With PBE+D3(BJ), we obtain for trigonal Cd4Hg2SSe5 (space group No. 156) a cell volume per atom of 28.4 A^3/atom.
With r²SCAN, we obtain for rhombohedral CGe4HfSi4 (space group No. 160) a cell volume per atom of 19.3 A^3/atom.
Calculations on Zn3SiO5 (space group R3m) with GGA-PBE yield a hole effective mass (harmonic mean over directions) of 2.185 m_e.
With rev-vdW-DF2, we obtain for trigonal MoSe3TeW (space group No. 156) (-1.5% uniaxial strain along [1-100]) a lattice parameter along the a axis of 3.324 Å, a c lattice constant of 26.71 Å, a crystal density of 8.295 g cm⁻³, an average distance from each atom to its closest neighbor of 2.567 Å, a shortest W–X distance (X in the first shell) of 2.539 Å and a maximum distance from W to its first-shell neighbors of 2.720 Å.
With PET-MAD-S 1.6+D3(BJ) (machine-learned potential), we obtain for trigonal In4SSe3 (space group No. 156) a Hill shear modulus of 15.52 GPa, a Hill Young's modulus E_H of 39.75 GPa, an elastic stiffness c11 of 70.83 GPa, an elastic stiffness c12 of 25.01 GPa, an elastic stiffness c13 of 12.34 GPa and an elastic stiffness c33 of 43.06 GPa.
With MACE-MPA-0 (machine-learned potential), we obtain for rutile-type vanadium difluoride (+1% biaxial strain in the (001) plane, other dimensions held) a lowest optical-branch frequency at the BZ center (negative for an imaginary mode) of 78.85 cm⁻¹.
Calculations on tetragonal Co6MnNi (space group No. 123) with LDA (remark: doubtful) yield a crystal density of 9.826 g cm⁻³, an average distance from each atom to its closest neighbor of 2.401 Å, a lattice parameter along the a axis of 3.406 Å, a c lattice constant of 6.807 Å and a mean distance between the nickel site and the 12 closest atoms of 2.414 Å.
Calculations on rhombohedral barium metatitanate (-0.8% uniaxial strain along [0001]) with GW (G0W0 from LDA) yield a computed bandgap energy of 3.89 eV. Experimentally, unstrained BaTiO3 (P4mm) has a band gap of 3.3 eV.
With GGA-PBE, we obtain for SrCr2As2 (space group I4/mmm) (+2.4% uniaxial strain along [001]) a lattice parameter along the a axis of 3.894 Å, a c lattice constant of 13.42 Å, a crystal density of 5.575 g cm⁻³, an average distance from each atom to its closest neighbor of 2.652 Å, a shortest Cr–X distance (X in the first shell) of 2.493 Å and a maximum distance from Cr to its first-shell neighbors of 2.753 Å. Measurements on unstrained SrCr2As2 (I4/mmm) find a = 3.918, c = 13.05 Å.
Calculations on hexagonal KLiSe2 (space group No. 194) with GGA-PBEsol yield a cell volume per atom of 25.6 A^3/atom.
With GGA-PBE, we obtain for tetragonal HfO6Sr2Zr (space group No. 123) (remark: doubtful) a hole effective mass (harmonic mean over directions) of 1.285 m_e.
With GGA-PBEsol, we obtain for trigonal C2Ge3S2 (space group No. 143) (+3% biaxial strain in the (0001) plane, other dimensions held) a computed bandgap energy of 0.00 eV.
Calculations on a two-dimensional crystal of CdSe2Sn with GGA-PBEsol (remark: doubtful) yield a CBM depth below vacuum of 4.02 eV.
With PBE+D3(BJ), we obtain for 1T-platinum(IV) selenide (space group No. 164) (+1.5% biaxial strain in the (0001) plane) a density of states within about 0.2 eV of the Fermi energy of 0.246 states/eV per atom and a mean magnitude of the group velocity on the Fermi surface of 4.868 10⁵ m/s.
Calculations on trigonal Ge6SiSn5 (space group No. 157) (+1.5% shear strain between [1-100] and [11-20]) with r²SCAN yield an average distance from each atom to its closest neighbor of 2.543 Å, a shortest Ge–X distance (X in the first shell) of 2.418 Å and a maximum distance from Ge to its first-shell neighbors of 2.684 Å.
With GGA-PBE, we obtain for rhombohedral Si3Sn (space group No. 160) (on the lattice of GeSi3) an elastic stiffness c44 of 39.84 GPa.
Calculations on HfZrSi2O8 (space group P2) with PBEsol+U yield an effective mass of electrons of 1.61 m_e.
Calculations on rhombohedral AgBiF4 (space group No. 166) with PBE+D3 yield an elastic stiffness c33 of 80.74 GPa, an elastic stiffness c44 of 20.36 GPa, a Poisson's ratio from the Hill-averaged bulk and shear moduli of 0.337, a longitudinal sound speed in the polycrystalline material of 3.852 km s⁻¹, an aggregate shear-wave velocity V_S of 1.908 km s⁻¹ and a Debye temperature from elastic constants of 251.8 K.
Calculations on trigonal Re4S3Se2Te3 (space group No. 156) with LDA (VWN) yield a density of states within about 0.4 eV of the Fermi energy of 0.763 states/eV per atom.
With PBEsol+U, we obtain for orthorhombic BiKO6Ti2 (space group No. 25) an effective mass of electrons of 1.32 m_e.
With PBE+D3(BJ), we obtain for rutile tin(IV) oxide a cell volume per atom of 12.4 A^3/atom. Measurements on it find a volume of 11.92 Å³/atom (diffraction).
Calculations on orthorhombic Si4TiW (space group No. 38) (-3.6% uniaxial strain along [001]) with GGA-PBEsol yield a density of states within about 0.2 eV of the Fermi energy of 0.475 states/eV per atom, an E(ε) − E(0) of 13.96 meV atom⁻¹ and a uniaxial tensile stress (negative in compression) of -9.482 GPa.
Calculations on tetragonal Ge2Pt2Th (space group No. 129) with optB86b-vdW yield a density of states within about 0.2 eV of the Fermi energy of 0.404 states/eV per atom.
Calculations on pyrargyrite (silver orthothioantimonite) (at 2 GPa) with r²SCAN yield an effective mass of electrons of 0.42 m_e.
Calculations on tetragonal AISe (AgInSe2) (space group No. 140) with LDA yield a formation enthalpy of -0.14 eV atom⁻¹. In the lab, AgInSe2 (I-42d) shows a formation enthalpy of -241.8 kJ/mol.
Calculations on rhombohedral O6Pb2SnZr (space group No. 160) (-0.8% biaxial strain in the (0001) plane) with GGA-PBE yield a computed bandgap energy of 3.02 eV.
With MACE-MPA-0+D3(BJ) (machine-learned potential), we obtain for hexagonal AlC2Nb (space group No. 186) a formation enthalpy of 0.20 eV atom⁻¹.
With LDA, we obtain for monoclinic Cd2Cs2S5Sb2Se (space group No. 8) a cell volume per atom of 27.9 A^3/atom.
Calculations on a two-dimensional crystal of S6VY (+4.8% biaxial strain in its plane) with GGA-PBEsol (remark: doubtful) yield a work function of 6.11 eV.
Calculations on PbZnTe2 (space group R3m) with rev-vdW-DF2 yield a computed bandgap energy of 0.38 eV.
With GGA-PBE, we obtain for ScInO3 (space group R3c) (+2.4% biaxial strain in the (0001) plane) a computed smallest direct gap of 2.788 eV.
With r2SCAN+rVV10, we obtain for trigonal FeMnTe2 (space group No. 164) (+1% biaxial strain in the (0001) plane, other dimensions held) a computed bandgap energy of 0.00 eV.